DFT results

| Compound | Space group | Case | Method | Volume [Å³ per atom] | experimental value |
|---|---|---|---|---|---|
| AlB2N3 | I-4m2 | at 6 GPa | r²SCAN | 7.2 | - |
| TaNb2W2Mo | Cmmm, #65 | - | GGA-PBEsol | 16.4 | - |
| AuCu2SbS4 | I-42m, #121 | - | HSEsol | 20.1 | - |
| V2Ru | P-3m1, #164 | - | GGA-PBEsol | 13.0 | - |
| HfZrMoRh | P4mm, #99 | - | MACE-MPA-0 (machine-learned potential) | 18.1 | - |
| Ca2YN2 | C2/m, #12 | - | GGA-PBEsol | 19.4 | - |
| NiSb2 | Fm-3m, #225 | - | HSEsol | 20.6 | NiSb2 (Pnnm): volume = 19.00 Å³/atom (diffraction) |
| YLu3Zr2P6 | Amm2, #38 | - | r²SCAN+SOC | 20.2 | - |